| crystal | symmetry | case | functional | calculated band gap [eV] | experiment |
|---|---|---|---|---|---|
| SnHf4S6Se4 | P3m1 | - | BEEF-vdW | 0.60 | - |
| CdAg2SiS4 | Pmn21 | (010) biaxial strain, ε = -0.8% | mTASK | 2.76 | unstrained CdAg2SiS4 (Pmn21): band gap 2.56 eV (powder, diffuse reflectance) |
| Cd2Zn5Se7 (cadmium zinc selenide) | R3m | - | HSE12s | 1.95 | - |
| BaPtTlSn2 intermetallic | Imm2 | - | DFT-LDA | 0.00 | - |
| Cd5SSeTe3 | R3m | under uniaxial strain of -0.8% in the [0001] direction | r2SCAN meta-GGA | 0.62 | - |
| CsKAgF5 (cesium potassium silver fluoride) | Pmmm | - | r2SCAN+D3(BJ) | 0.00 | - |
| RbTaAs2 (rubidium tantalum arsenide) | I-42d | - | DFT (PBEsol) | 0.37 | - |
| Hf4CN | I-4m2 | - | AM05 | 0.00 | - |
| bismuth orthotantalate | Cm | - | r2SCAN meta-GGA | 3.33 | BiTaO4 (phase not stated): band gap 2.7 eV |
| ordered Ga0.5Al0.5N | R3m | (0001) biaxial strain, ε = -1% | B3LYP | 4.57 | - |
| KCaI2Br | P1 | - | GW (G0W0@r2SCAN) | 6.49 | - |
| Y2MoO6 (yttrium molybdenum oxide) | I-42m | lattice fixed to that of Lu2MoO6 | r2SCAN meta-GGA | 3.91 | - |
| YSc2In3S6 (yttrium scandium indium sulfide) | C2/m | - | DFT-LDA | 0.53 | - |
| Mo2Ga intermetallic | I4/mmm | - | HISS | 0.00 | - |
| CdLi2GeSe2Te2 | Fmm2 | - | HSE06 hybrid DFT | 1.42 | - |
| In2BiSb | P-4m2 | - | revTPSS | 0.00 | - |